First-principles data

PBE run on zinc-blende BSb, (110) slab, 3.7 Å film finished: theoretical bandgap energy = 0.74 eV
r2SCAN+SOC run on ZrScHg6 in P-6m2 finished: DOS within ~0.4 eV of EF = 0.509 states/eV per atom
HSE06 run on Mg2 S3 Te3 Zn4 in Cm, monoclinic (remark: doubtful: it includes the strain energy of another functional's geometry) finished: energy of mixing ΔE_mix (reference states: Mg2STe and Zn2STe, both in space group P3m1) = 5.474 meV/atom
MACE-MPA-0 (machine-learned potential) run on C3 N1 Zr4 in Pm-3m, cubic finished: cell volume per atom = 12.9 Å³ per atom
PET-OMAD-S (machine-learned potential) run on SrCaSTe in R3m finished: formation energy per atom = -1.91 eV atom⁻¹
PBE run on Ge2 N2 O1 in Cmc21, orthorhombic, (010) slab, 11.7 Å film finished: average distance from each atom to its closest neighbor = 1.790 angstrom, film thickness measured between the outermost atomic centers = 10.33 angstrom, shortest interatomic distance = 1.731 angstrom
PBE run on Mo1 S5 Se1 W2 in Cm, monoclinic finished: directionally averaged hole effective mass (harmonic mean) = 0.663 m₀
PBE run on Al2 N1 P1 in P3m1, trigonal, (11-20) slab, 5.2 Å film finished: E_surf = 0.68 J/m2
PBE run on Br1 Cu3 I2 in Imm2, orthorhombic finished: formation energy per atom = -0.27 eV atom⁻¹
PBE run on Hf1 Mg1 N2 in I-42d, tetragonal, (110) slab, 8.6 Å film finished: theoretical bandgap energy = 1.26 eV
r²SCAN run on TaTi in Pm-3m (remark: doubtful: it includes the strain energy of another functional's geometry) finished: mixing enthalpy (reference states: Ta and Ti, both in space group Im-3m) = 63.35 meV/atom
PBEsol run on Hf3 S2 Se2 Si4 Zr1 in Cm, monoclinic, neutral selenium antisite on the sulfur site (Se_S), 48-atom cell, from the pure elements finished: formation energy E_f = 0.50 eV
rev-vdW-DF2 run on Nb1 Se2 Te2 W1 in P3m1, trigonal, vanadium replacing tungsten, 1 in 4 (remark: doubtful) finished: DOS within ~0.4 eV of EF = 0.592 states/eV per atom
PBEsol run on Al2 Ni1 Pt1 in Pmn21, orthorhombic finished: lattice parameter along the a axis = 4.122 angstrom, cell parameter along the b axis = 5.132 angstrom, c-axis length = 5.145 angstrom
B3LYP run on Cu1 Li1 S1 in P63/mmc, hexagonal, (11-20) slab, 3.9 Å film finished: ionisation energy = 5.17 eV
PW91 run on Hf1 N4 Ti1 Zr2 in P4/mmm, tetragonal, tungsten replacing zirconium (W_Zr), 12.5% W finished: DOS within ~0.4 eV of EF = 0.384 states/eV per atom
PBE run on Ga2 In1 P3 in Imm2, orthorhombic finished: theoretical direct gap Eg,dir = 1.339 eV
PBEsol run on Al5 Ga1 Ti6 in C2/m, monoclinic, (001) slab, 5.9 Å film finished: E_surf = 1.90 J/m2
PBE+D3 run on S2 Se4 Sn3 in P3m1, trigonal (remark: doubtful: it includes the strain energy of another functional's geometry) finished: formation energy per atom = -0.38 eV atom⁻¹
r²SCAN run on GeSi4 in Cm, neutral Ge vacancy (site 1 of 2), 30-atom cell, Ge-rich (remark: doubtful: it includes the strain energy of another functional's geometry) finished: formation energy E_f = 3.87 eV
PBE run on trirutile Fe2TeO6, (001) slab, 17.9 Å film (remark: not the ground state) finished: E_surf = 0.87 J/m2
HSE06@PBE run on Ga1 N1 in P63mc, hexagonal, neutral nitrogen self-interstitial (N_i), under +3.6% of biaxial strain in the (0001) plane, 36-atom cell finished: theoretical max. energy gap near EF = 1.518 eV, theoretical E_gap (HOMO-LUMO) = 1.518 eV, total spin magnetic moment of the cell = 1 μB, maximum local spin moment = 0.215 μB; vs measured: undoped Ga1 N1 (wurtzite, P63mc): band gap = 3.4 eV (optical)
LDA run on As4 S5 Se1, 2D slab finished: electron effective mass = 0.75 m₀
PBE run on L12 Fe3Pt in Pm-3m, (111) surface, 4.3 Å film finished: E_surf = 1.88 J/m2